First-principles data

orthorhombic AuITe2 (Pmma), +1% strain applied along the [001] axis by r²SCAN → lattice parameter along the a axis 12.90 Å, b 4.088 Å, c 4.854 Å, D_calc 7.510 g cm⁻³, ⟨dNN⟩ 2.889 Å, shortest Au–X distance (X in the first shell) 2.714 Å; vs measured: AuITe2 (Pmma): a = 12.579, b = 4.056, c = 4.741 Å (diffraction, on the paper's own axes)
orthorhombic As2Cr4Y (Pnnm) by GGA-PBE → lattice parameter along the a axis 6.821 Å, b 7.662 Å, c 4.005 Å
orthorhombic CuF4Ni (Cmmm) by GGA-PBE (remark: doubtful) → lattice parameter along the a axis 6.653 Å, b 6.795 Å, c 3.114 Å, D_calc 4.677 g cm⁻³, ⟨dNN⟩ 2.012 Å, shortest F–X distance (X in the first shell) 1.991 Å
hexagonal NbSi2, (0001) plane strained biaxially by -1.2% by r²SCAN → lattice parameter along the a axis 4.736 Å, c 6.601 Å, D_calc 5.792 g cm⁻³, ⟨dNN⟩ 2.574 Å, shortest Si–X distance (X in the first shell) 2.558 Å, maximum first-shell Si–neighbour separation r_max 3.313 Å; vs measured: unstrained NbSi2 (hexagonal, P6222): a = 4.796 Å (X-ray diffraction), density 5.69 g/cm³ (from X-rays)
Be5Fe2Al4 (C2/m) by GGA-PBE → lattice parameter along the a axis 7.535 Å, b 4.372 Å, c 7.810 Å, D_calc 3.529 g cm⁻³, ⟨dNN⟩ 2.306 Å, interaxial angle β in the conventional cell 104.5 degrees
h-ScN (P63/mmc), -3% uniaxial strain along [0001] by GGA-PBEsol → lattice parameter along the a axis 3.717 Å, c 4.319 Å, D_calc 3.789 g cm⁻³, ⟨dNN⟩ 2.146 Å, shortest Sc–X distance (X in the first shell) 2.146 Å, maximum first-shell Sc–neighbour separation r_max 2.160 Å; vs measured: unstrained ScN (cubic, Fm-3m): density 4.21 g/cm³ (theoretical (fully dense) density)
tetragonal O2PbZn (P4mm) by rev-vdW-DF2 → lattice parameter along the a axis 4.009 Å, c 4.073 Å, D_calc 7.726 g cm⁻³, ⟨dNN⟩ 2.118 Å, shortest O–X distance (X in the first shell) 2.033 Å, maximum first-shell O–neighbour separation r_max 2.033 Å
hexagonal Ge4Mn8Nd3 (P63mc) by GGA-PBE → lattice parameter along the a axis 8.835 Å, c 7.514 Å